crystal; symmetry; system; expt.; functional; remark; result
AuGeBi; P3m1, trigonal; -; -; SOGGA; -; calculated bandgap energy 0.00 eV
CdHgSeTe; Pm; +1.6% uniaxial strain along [001], other dimensions held; -; Stillinger-Weber (force field); -; minimum optical phonon frequency ω_min at the Γ point (imaginary modes negative) 46.70 cm^-1
gamma-magnesium orthogermanate; -; -; -; MACE-MPA-0+D3(BJ) (machine-learned potential); -; ΔHf -2.58 eV per atom
SeP2O6F2; P-3, trigonal; -; -; HSE06+D3; doubtful: two programs disagree under rVV10; length of lattice vector c 6.836 Å
Mn-Co-Al compound Mn2CoAl; P4mm, tetragonal; -; -; r2SCAN; -; minimum optical phonon frequency ω_min at the Γ point (imaginary modes negative) 189.0 cm^-1
RbCrS2; R3m; +1% biaxial strain in the (10-10) plane; -; MS-PBEl; -; net spin moment 0.75 μB/atom
Zn3Pb2SiP6; C2; -; -; r2SCAN; -; minimum optical phonon frequency ω_min at the Γ point (imaginary modes negative) 58.18 cm^-1
SnSi7; Pmm2; at 1.5 GPa; -; GFN1-xTB (tight binding); -; mean atomic volume 22.6 Å^3/atom
stishovite (silica); -; -; volume 7.77 Å³/atom (300 K, diffraction); WC; -; mean atomic volume 7.9 Å^3/atom
AgHTe; P21/m, monoclinic; with the lattice vectors of NaHTe; -; vdW-DF3-opt2; without LO-TO splitting; highest optical phonon frequency at Γ 1787 cm^-1
rubidium zinc phosphide (RbZn4P3); R-3m, rhombohedral; -; -; WC; -; calculated Eg^dir 0.377 eV
vanadium ruthenium oxide (VRuO4); Cmmm, orthorhombic; with the lattice vectors of TaRuO4; -; r2SCAN; -; net spin moment 0.48 μB/atom